## Cu3Mo (space group Pmmm)
PET-OMat-S (machine-learned potential) results
formation energy per atom: 0.22 eV atom⁻¹

## Al2In2SbAs3 (space group P-4m2), -1.5% uniaxial strain along [001]
MACE-MPA-0 (machine-learned potential) results
strain energy Es: 0.784 meV per atom
uniaxial stress (tension positive): -0.592 GPa

## In3AlAs3Bi (space group R3m)
r2SCAN+D4 results
calculated band gap: 0.00 eV

## Ta2CN (space group P3m1)
MS1 results
density of states within about 0.2 eV of the Fermi energy: 0.567 states/eV per atom
average vF: 3.559 10⁵ m/s

## Mo2Ti (space group Cmmm)
DFT-PBEsol results
polycrystalline longitudinal elastic wave velocity vl: 5.712 km/s
polycrystalline transverse sound velocity: 2.461 km/s
θD from the mean sound velocity: 333.7 K

## ordered Ga0.2Al0.8P (space group I-4), +1% biaxial strain in the (110) plane, other dimensions held
DFT-PBEsol results
static dielectric constant κ: 11.1

## In2Ga3NAs4 (space group R3m)
SG4 results
lowest zone-center optical phonon frequency (negative if imaginary): 33.37 1/cm

## AlHfS (space group P4/nmm), on the lattice of HfGaS
DFT-HSE06 results
density of states within about 0.2 eV of the Fermi energy: 0.202 states/eV per atom

## YGd3O (space group Pm-3m), at 0.5 GPa
PET-OMat-S (machine-learned potential) results
atomic volume: 24.7 Å3/atom

## YInSc2N4 (space group C2/m)
DFT-PBEsol results
bulk modulus B0: 190 GPa

## AgWNbTi (space group Pmmm), on the lattice of TiNbWRu
DFT-PBEsol results
density of states within about 0.2 eV of the Fermi energy: 0.806 states/eV per atom
average vF: 4.078 10⁵ m/s
isotropically averaged Drude plasma energy: 5.403 eV
(ρλ)_avg over directions: 8.472 10⁻¹⁶ Ω m²

## ordered Ga0.5Al0.5N (space group Cm), +0.75% uniaxial strain along [100]
SevenNet-l3i5 (machine-learned potential) results
strain energy Es: 0.512 meV per atom
uniaxial stress (tension positive): 1.960 GPa

## Cu8Ir (space group I4/mmm), -1.5% uniaxial strain along [110]
DFT-HSE06 results
calculated band gap: 0.00 eV

## zinc telluride (space group P6_422), +2.25% uniaxial strain along [0001]
DFT (LDA) results
strain energy Es: 2.853 meV per atom
uniaxial stress (tension positive): 1.673 GPa

## Sn2Mn2Y (space group I4/mmm)
DFT-r2SCAN results
remark: not the ground state
density of states within about 0.2 eV of the Fermi energy: 0.378 states/eV per atom
degree of spin polarisation around EF: -42.94 %
maximum spin magnetic moment on a single atom: 4.067 μB

## Al4N2AsSb (space group Pmm2)
PET-OMAD-S (machine-learned potential) results
remark: doubtful: it relaxed to a cell whose proportions differ from the given one's by over 8%; without LO-TO splitting
highest-frequency Γ mode without LO–TO splitting: 671 1/cm

## BeHg2CdTe4 (space group I-4)
DFT-r2SCAN results
remark: without LO-TO splitting
highest-frequency Γ mode without LO–TO splitting: 412 1/cm

## Y4TeSe3At4 (space group Cm)
rev-vdW-DF2 results
atomic volume: 36.2 Å3/atom

## Ge6STe5 (space group C2/m)
DFT-PBEsol results
calculated lowest direct band-gap energy E_dir: 0.260 eV

## Sn2MoS3Te3 (space group P3m1)
r2SCAN+rVV10 results
formation energy per atom: -0.27 eV atom⁻¹

## Ni2Sr2Si5Ge (space group Amm2), at 2 GPa
DFT-r2SCAN results
remark: without LO-TO splitting
highest-frequency Γ mode without LO–TO splitting: 358 1/cm

## Na2RbH3 (space group Immm), on the lattice of CsNa2H3
DFT-PBEsol results
lowest zone-center optical phonon frequency (negative if imaginary): 65.74 1/cm
mean clamped-ion dielectric constant: 3.056
orientationally averaged refractive index in the long-wavelength limit: 1.748

## SnSi5P6 (space group Cm)
r2SCAN+rVV10 results
formation energy per atom: -0.12 eV atom⁻¹

## gamma-Si3N4 (space group Fd-3m)
DD-r2SCANH results
calculated band gap: 5.45 eV
expt.: band gap = 5.05 eV

## CuLaBaO4 (space group I4mm), +1% biaxial strain in the (001) plane
DFT-PBEsol results
lowest zone-center optical phonon frequency (negative if imaginary): 90.38 1/cm

## MgScAg4 (space group F-43m)
r2SCAN-L results
atomic volume: 19.5 Å3/atom

## KHBr2 (space group P6_3/mmc)
DFT-PBEsol results
static dielectric constant κ: 6.7

## MgK2GeTe4 (space group I-42m)
DFT-HSE06 results
calculated lowest direct band-gap energy E_dir: 1.558 eV

## Zn2BeS2Se (space group P3m1)
DFT-r2SCAN results
electron band mass: 0.21 mₑ

## Ga2LaMg (space group P4/mmm)
rev-vdW-DF2 results
formation energy per atom: -0.41 eV atom⁻¹

## InRh2Fe (space group P4/mmm), at 12 GPa
DFT-r2SCAN results
volumetric change: -5.488 %

## LiLuSTe (space group R-3m)
DFT-HSE06 results
calculated band gap: 2.74 eV